1. CsGaSe3 (P21/c): DFT-PBEsol cell length a 7.597 angstrom, b 12.79 angstrom, lattice parameter c 6.734 angstrom, D_calc 4.627 g/cm^3, mean nearest-neighbour distance 2.630 angstrom, β (conventional cell) 105.4 degrees [observed: a = 7.727, b = 13.014, c = 6.705 Å (X-ray diffraction, on the paper's own axes)]
2. pyrochlore La2Ti2O7, neutral interstitial Li atom, 44-atom cell, from the pure elements: DFT-PBEsol E_f 0.3 eV
3. YInN2 (I41/amd): DFT-PBE cell length a 4.886 angstrom, lattice parameter c 9.351 angstrom, D_calc 6.894 g/cm^3, mean nearest-neighbour distance 2.323 angstrom, minimum interatomic distance 2.308 angstrom
4. 2H-SnS2 (P-3m1), sheet, 4 layers: rVV10 ionisation energy 6.7 eV [observed: SnS2 (P-3m1): ionisation energy 6.44 eV (single crystal, 300 K, slight surface contamination, possible band bending, XPS)]
5. Mg9ZnCd2O12 (C2/m): LAK (remark: doubtful: it includes the strain energy of another functional's geometry) enthalpy of formation -2.6 eV atom⁻¹
6. 2H-CuInO2 (P63/mmc): DFT-PBEsol cell length a 3.310 angstrom, lattice parameter c 11.54 angstrom, D_calc 6.380 g/cm^3, mean nearest-neighbour distance 1.915 angstrom, minimum interatomic distance 1.824 angstrom
7. Ta2Si (I4/mcm), neutral Si on the Ta site, 24-atom cell: DFT-PBEsol near-Fermi-level density of states (DOS, window half-width ≈ 0.4 eV) 0.584 states/eV per atom
8. monoclinic LiBO2, substitutional N on the O site (4-fold site), 1 in 16: HSE06@PBE (remark: doubtful) theoretical widest gap in the density of states around E_F 3.410 eV [observed: undoped LiBO2 (P21/c): optical gap 7.56 eV (vacuum-UV transmission cutoff)]